| crystal | symmetry | theory | atomic volume [Å³ per atom] | lab value |
|---|---|---|---|---|
| Ca6 In1 O8 | Fm-3m, No. 225 | r2SCAN meta-GGA | 14.5 | - |
| Mo1 Rh2 Zr3 | P-3m1, No. 164 | r2SCAN meta-GGA | 17.8 | - |
| Ga1 I4 Li1 Na2 | P2/m, No. 10 | r2SCAN+rVV10 | 32.1 | - |
| Ce1 Gd1 I2 O2 | P4mm, No. 99 | r2SCAN+rVV10 | 24.9 | - |
| La1 Mg4 Zn8 | I4/mmm, No. 139 | r2SCAN meta-GGA | 17.6 | - |
| As2 Ni1 Sr2 | C2/m, No. 12 | r2SCAN meta-GGA | 24.4 | - |
| C4H4CoN2O6V2 | C2/c, No. 15 | r2SCAN+rVV10 | 10.6 | volume = 10.98 Å³/atom (293 K, diffraction) |
| Ga4 Na1 Nd1 S8 | Fddd, No. 70 | r2SCAN meta-GGA | 22.4 | volume = 21.97 Å³/atom (diffraction) |
| Ge1 Li2 Se3 | Cc, No. 9 | r2SCAN meta-GGA | 23.7 | - |
| CaMg5Pd6 | P2/m | r2SCAN meta-GGA | 16.6 | - |
| Ag1 B2 Hf1 O6 | C2/c, No. 15 | r2SCAN meta-GGA | 10.9 | - |
| ordered Hf0.5Zr0.5 | Pmma, No. 51 | r2SCAN meta-GGA | 22.9 | - |
| Ir1 Li1 Mn1 O6 | C2, No. 5 | r2SCAN meta-GGA | 10.6 | - |
| Bi1 Ga2 Y6 | Immm, No. 71 | r2SCAN meta-GGA | 28.0 | - |
| Li2 Ni12 P7 | P-6, No. 174 | r2SCAN meta-GGA | 11.6 | volume = 12.07 Å³/atom (diffraction) |
| perovskite CdVO3 | - | r2SCAN+U | 10.7 | - |
| Mg5TaIr6 | Immm | r2SCAN meta-GGA | 14.9 | - |
| Ca1 Ni5 | P6/mmm, No. 191 | r2SCAN meta-GGA | 13.4 | - |
| freieslebenite AgPbSbS3 | - | r2SCAN meta-GGA | 24.7 | volume = 23.67 Å³/atom (diffraction) |
| Ca1 Mg1 O4 Sn1 | Imma, No. 74 | r2SCAN meta-GGA | 13.1 | - |
| Ag3MnI2F6 | C2/m | r2SCAN+U | 18.7 | - |
| CmIr3P | I4mm, No. 107 | r2SCAN meta-GGA | 16.9 | - |
| Cl4 Fr3 K1 | Cmmm, No. 65 | r2SCAN+rVV10 | 40.8 | - |
| LiUVO6 | P-1 | r2SCAN meta-GGA | 16.0 | - |